DFT results

r2SCAN+D3(BJ) predicts that Au2HgCl3I (space group P1, #1) (remark: doubtful: it includes the strain energy of another functional's geometry) has a formation energy per atom of -0.41 eV per atom.
DFT (PBEsol) predicts that SrAg2PbCl6 (space group R-3, #148) (under uniaxial strain of +0.75% in the [1-100] direction) (remark: without LO-TO splitting) has an ω_max(Γ) of 226 cm-1.
MACE-MPA-0 (machine-learned potential) gives TiSi2Se6 (space group P-31m, #162) a lowest zone-centre optic mode frequency (negative when imaginary) of 78.06 cm-1.
DFT (r2SCAN) predicts that RbLi2F3 (space group I4/mmm, #139) has an εs of 7.6.
hybrid DFT (HSE06) gives Pt2SiGe (space group Pmc21) a volume of 15.6 Å³ per atom.
hybrid DFT (HSE06) gives Sc4YN5 (space group I4/m) (remark: doubtful: it includes the strain energy of another functional's geometry) a formation energy per atom of -2.04 eV per atom.
HSE06+D3 gives Cl (space group Cmce, #64) (at 2 GPa) a unit-cell parameter a of 6.115 Å, a length of lattice vector b of 4.086 Å, a lattice constant c of 8.040 Å, a density of 2.344 g/cm³, a ⟨dNN⟩ of 1.970 Å and a shortest center-to-vertex distance in the Cl coordination polyhedron of 1.970 Å. When Cl2 (Cmce) is measured, a = 6.145, b = 4.395, c = 8.154 Å (22 K, neutron powder profile refinement, on the paper's own axes). When Cl2 (solid, Cmce) at ambient pressure is measured, the density is 2030 kg/m³, or 2.03 g/cm³ (solid at low temperature).
DFT (r2SCAN) predicts that CuZr2 (space group C2/m, #12) (at 2.5 GPa) has a volume of 19.1 Å³ per atom. When CuZr2 (I4/mmm) at ambient pressure is measured, the volume is 19.33 Å³/atom (diffraction).
SG4 predicts that Ba4Au4BiSb3 (space group P-43m) has a volume of 30.9 Å³ per atom.
hybrid DFT (HSE06) predicts that LaMoN3 (space group Cmcm, #63) (remark: without LO-TO splitting) has an ω_max(Γ) of 969 cm-1.
HISS gives HfTiPdCu (space group P4mm) a calculated electronic band gap of 0.00 eV.
r2SCAN+D3(BJ) predicts that CIN (space group R3m, #160) (at 1 GPa) has a volume of 23.3 Å³ per atom.
MACE-MPA-0 (machine-learned potential) gives ordered AlP0.75As0.25 (space group P-4m2, #115) a volume of 21.3 Å³ per atom.
DFT (r2SCAN) gives Y2AuCu (space group P4/mmm) an in-plane ρ0 × λ (⊥ c) of 13.38 10⁻¹⁶ Ω m² and a c-axis resistivity scaling figure of merit (ρ0λ) of 11.38 10⁻¹⁶ Ω m².
SevenNet-0 (machine-learned potential) gives SrNiSiN (space group P4/nmm, #129) (remark: doubtful: it relaxed to a cell whose proportions differ from the given one's by over 8%) a volume of 15.8 Å³ per atom.
rSCAN predicts that Sr2CaO3 (space group P-3m1, #164) (ε_biax = +1% in the (0001) plane, all other strains zero) has an E_strained − E_unstrained of 2.172 meV atom⁻¹ and a half-trace of the in-plane stress tensor (compression negative) of 2.312 GPa.
DFT (PBEsol) predicts that ordered Sc0.5In0.25Ga0.25N (space group P3m1, #156) (under uniaxial strain of +1.6% in the [0001] direction) has a volume of 13.8 Å³ per atom.
DFT (r2SCAN) predicts that GeSi3C3Sn (space group R3m, #160) has a density of electronic states g(E) within roughly 0.2 eV on either side of the Fermi level of 0.114 states/eV per atom.
hybrid DFT (HSE06) gives ordered ZrTe0.25S0.75 (space group Pmm2, #25) a formation energy per atom of -1.48 eV per atom.
hybrid DFT (HSE06) predicts that PdGa (space group Pm-3m, #221) has a density of electronic states g(E) within roughly 0.2 eV on either side of the Fermi level of 0.296 states/eV per atom and a Fermi velocity averaged over the Fermi surface of 10.41 10⁵ m/s.
PBEsol+DMFT gives CsCl-type RuAl (under biaxial strain of -1.5% in the (110) plane) a calculated electronic band gap of 0.00 eV. In the lab, unstrained RuAl (Pm-3m) shows a band gap of 0 eV (metallic, no gap).
DFT (PBEsol) predicts that ordered Mg0.5Zn0.5Se0.25Te0.75 (space group P-4m2, #115) has an elastic stiffness c13 of 37.94 GPa, an elastic stiffness c33 of 62.97 GPa, an elastic stiffness c44 of 18.83 GPa, a Poisson's ratio (Hill) of 0.341, an aggregate compressional wave velocity VP of 3.807 km/s and a polycrystalline transverse sound velocity of 1.869 km/s.
hybrid DFT (HSE06) gives TiSi2-type TiGe2 (under biaxial strain of +2% in the (100) plane) a lowest zone-centre optic mode frequency (negative when imaginary) of 96.64 cm-1.
hybrid DFT (HSE06) gives ZnPd2Cu (space group Fm-3m, #225) (ε_biax = +1.6% in the (110) plane, all other strains zero) a calculated electronic band gap of 0.00 eV.
rMS-RPBEl gives Cs3Ag2Cl2Br3 (space group I4/mmm) an electron effective mass of 0.45 m₀.
DFT (PBEsol) predicts that BeCd4SeTe4 (space group R3m) has a formation energy per atom of -0.36 eV per atom.
DFT (PBEsol) gives TaTiN2 (space group Pmma, #51) (at the lattice parameters of TaMoN2) a ⟨dNN⟩ of 2.181 Å and a ⟨d⟩ from the Ti site to its 6 NNs of 2.184 Å.
OFR2 gives ScGeSe3 (space group Cmc2_1, #36) (under biaxial strain of -0.5% in the (010) plane) a calculated electronic band gap of 0.00 eV.
DFT (r2SCAN) gives KTlInTaSe4 (space group I222, #23) an average ε∞ of 6.364 and a mean long-wavelength refractive index of 2.523.
PET-OMAD-S (machine-learned potential) gives chalcopyrite ZnSiN2 (remark: without LO-TO splitting) an ω_max(Γ) of 870 cm-1.
DFT (PBEsol) predicts that HfZr2WN4 (space group Pmm2, #25) has a formation energy per atom of -1.44 eV per atom.
DFT (LDA) gives WRh3 (space group P6_3/mmc, #194) a formation energy per atom of -0.31 eV per atom.